First-principles data

The (21-30) surface of Y3GeN2 (P63/mmc) was studied in DFT-r2SCAN, where its E_surf equals 1.32 J/m2.

Within DFT-r2SCAN, Pd₇Pr₃As₄ (C2/m, monoclinic) (remark: 4f levels left out) is found to have a calculated band gap of 0.00 eV.

RhLaTeO₆ (P-31c, trigonal) was studied in r2SCAN+rVV10, where its average volume per atom equals 13.6 Å³ per atom.

AlInAg₂Se₄ (I-4, tetragonal) was studied in AMSET without the carriers' screening of phonons (r2SCAN's bands fitted to HSE06's, with spin-orbit coupling), where its polar optical phonon (POP) fraction of intrinsic hole scattering at 900 K equals 89 %, its AMSET p-type PF_best/PF_worst at 900 K and the optimal doping for the best axis equals 1.0, its p-type PF_max (AMSET, best axis, 900 K) equals 9.4 μW/(cm K²), its p-type conductivity at p = 10¹⁹ cm⁻³ and 900 K (AMSET) equals 5 S/cm and its μh (p = 10¹⁹ cm⁻³, 900 K, AMSET) equals 3 cm²/Vs.

Cu₃Rh₂ (R-3m, rhombohedral) was studied in r2SCAN+rVV10, where its rigidity modulus equals 92 GPa and its E equals 241 GPa.

InZn₂AgSe₄ (I-42m, tetragonal) (temperature: 300) was studied in Boltzmann equation in PBEsol, where its mean κL at 300 K (BTE, PBEsol) equals 3.01 W/m-K, its smallest principal value of the PBEsol BTE lattice thermal conductivity tensor at 300 K equals 2.92 W/m-K, its ratio of κph in the most conductive direction to that in the least conductive (300 K, Boltzmann equation, PBEsol) equals 1.05, its PBEsol-BTE average phonon linewidth normalized by frequency at 300 K equals 2.61 % and its ratio of off-diagonal to total phonon thermal conductivity at 300 K in a PBEsol BTE calculation equals 3.64 %.

AgZr₅Sb₃ (P6₃/mcm, hexagonal) was studied in Eliashberg theory (on r2SCAN's linear response, with PBEsol's spin-orbit correction), where its γ (r2SCAN, with SOC correction if any) equals 11.79 mJ/(mol K²), its anisotropic Migdal–Eliashberg critical temperature Tc (r²SCAN, SOC-corrected where applicable) equals 0.0 K, its λ equals 0.29, its Tc (iso. Eliashberg, r2SCAN, incl. any SOC correction) equals 0.0 K, its λ⟨ω²⟩ (r2SCAN, with any SOC correction) equals 79 meV² and its Allen–Dynes logarithmic average frequency equals 14.4 meV.

GaZr₂N (P6₃/mmc, hexagonal) was studied in phonons alone in r2SCAN, at 300 K, where its electron mean free path λ at 300 K (r2SCAN, with any SOC correction) equals 6.5 nm and its r2SCAN electron-phonon resistivity at 300 K, SOC-corrected where applicable equals 29.43 μΩ-cm.

Within first-order quasi-harmonic phonons in HSE06 (with r2SCAN's k-mesh correction), lanthanum magnesium titanate (P2₁/c, monoclinic) is found to have a mean atomic volume at 300 K from the HSE06 hybrid functional with lattice vibrations included of 12.30 Å³ per atom and a fraction of the positive contribution to thermal expansion canceled by modes with negative Grüneisen parameters at 300 K (HSE06) of 0.00 %. In experiments on it, the volume is 12.10 Å³/atom (diffraction).

InNaS₂ (R-3m, rhombohedral) was studied in Boltzmann equation in r2SCAN+rVV10, where its relative coherence contribution to the lattice thermal conductivity at 300 K (BTE, r2SCAN) equals 5.00 %, its ratio of maximum to minimum directional lattice thermal conductivity at 300 K from the Boltzmann transport equation with the r2SCAN functional equals 1.77, its lowest directional κL at 300 K (r2SCAN, phonon BTE) equals 2.15 W/m-K, its mean fractional phonon linewidth at T = 300 K from r²SCAN Boltzmann transport calculations equals 3.20 % and its directionally averaged lattice thermal conductivity κL at 300 K from the r2SCAN phonon BTE equals 3.25 W/m-K.

Within r2SCAN+rVV10, Mg2SnSiAs4 (I-4) is found to have a LTC in the direction of easiest heat flow at 300 K from the phonon Boltzmann equation at the r2SCAN level of 13.38 W/m-K and a gain in phonon thermal conductivity at 300 K on removing isotope scattering (r2SCAN with a dispersion correction) of 1.96 %.

Within r2SCAN+rVV10, Cu3VSe4 (P-43m) is found to have an E_form of -0.55 eV atom⁻¹.

Within Boltzmann equation in the hybrid HSE06, with Te's mass set to 79, SnLa₂Te (I4₁/amd, tetragonal) (temperature: 300, grain: 20, mass of: Te, mass: 79.0) (remark: without scattering by electrons; metallic, and in good metals electrons carry most of the heat; the lattice part leaves out scattering by electrons, so may be too high) is found to have an orientationally averaged κph at T = 300 K from the BTE with HSE06 force constants and an artificial mass for one element of 15.02 W/m-K, a maximum directional κ_lat at T = 300 K from the phonon BTE with HSE06 force constants and an artificial mass for one element of 16.97 W/m-K, a smallest principal value of the HSE06 BTE lattice thermal conductivity tensor at 300 K with the mass of one element artificially altered of 11.12 W/m-K, a κL,max/κL,min at 300 K (HSE06 phonon BTE, mass of one element altered) of 1.53, an isotopically pure κ_lat at 300 K (orientational average, phonon BTE, HSE06, mass substitution on one element) of 15.34 W/m-K and an a-axis phonon thermal conductivity κph at T = 300 K from HSE06 Boltzmann transport with one element's mass artificially changed of 16.97 W/m-K.

Within DFT-HSE06, Cu₃YSe₃ (R-3, rhombohedral) is found to have a high-frequency dielectric constant of 8.24, a lowest optical phonon frequency at Γ of 56 cm^-1 and a highest Γ-point phonon frequency including LO–TO splitting of 230 cm^-1.

Within r2SCAN+U, lithium nickel vanadate (Imma, orthorhombic) is found to have a crystallographic density Dx of 4.36 g cm⁻³ and a signed distance to the hull of all other phases (positive above) of -8 meV/atom. In experiments on LiNiVO4 (spinel, Fd-3m), the density is 4.328 g/cm³ (X-ray density).

zinc orthogermanate (Imma, orthorhombic) was studied in DFT-HSE06, where its calculated direct band gap equals 3.42 eV, its calculated E_gap with SO coupling equals 3.23 eV, its crystallographic density Dx equals 6.06 g cm⁻³ and its signed distance to the hull of all other phases (positive above) equals 52 meV/atom. As measured, Zn2GeO4 (R-3) has a band gap of 4.68 eV and a band gap of 4.4 eV (powder, diffuse reflectance). As measured, Zn2GeO4 (hexagonal, R-3) has a density of 4.82 g/cm³.

FeAl2S4 (P-3m1) was studied in r2SCAN+rVV10, where its maximum local magnetic moment equals 3.41 μB, its μ0M equals 0.00 T and its energy of the lowest non-ferromagnetic order relative to the ferromagnetic state equals -5 meV per magnetic atom.

indium(II) oxide (I4/mmm, tetragonal) was studied in G0W0 from r2SCAN (with r2SCAN's spin-orbit coupling added), where its calculated G0W0+SOC direct band gap equals 2.01 eV and its calculated G₀W₀+SOC gap difference Eg(direct) − Eg(fundamental) equals 0.00 eV.

Within Eliashberg theory (on r2SCAN's linear response, with PBEsol's spin-orbit correction), ordered W₀.₅Mo₀.₅B (Amm2, orthorhombic) is found to have a ξ0 (clean limit, r2SCAN + any SOC correction) of 113 nm, a λ⟨ω²⟩ (r2SCAN, with any SOC correction) of 869 meV² and an Allen–Dynes logarithmic average frequency of 27.0 meV.

TaTiCaNaO₆ (Pc, monoclinic) was studied in BSE on r2SCAN, where its O K-edge XLD equals 0.83 Mb and its redshift of the first oxygen K-edge peak from the conduction band onset by the Bethe-Salpeter equation equals 0.9 eV.

Within DFT-r2SCAN, a (121)-oriented surface of GaSr₂SbO₆ (I4/m, tetragonal) (remark: may be polar) is found to have an E_surf of 1.36 J/m2.

Within r2SCAN+DMFT at 600 K with no U on the anions, paramagnetic, at long wavelengths, SnCrAsO₆ (P-31c, trigonal) (double counting: following, bands: r2scan, kelvin: 600, wavelength: 633) is found to have a long-wavelength refractive index from DMFT of 2.323.

Within HSE06+D3, GaCd₂CuTe₄ (I-42m, tetragonal) is found to have a calculated direct band gap of 1.51 eV, a crystallographic density Dx of 6.06 g cm⁻³ and a signed distance to the hull of all other phases (positive above) of 22 meV/atom.

A (010)-oriented surface of TiAlCsO₄ (Imm2, orthorhombic) was studied in DFT-r2SCAN, where its E_surf equals 0.69 J/m2.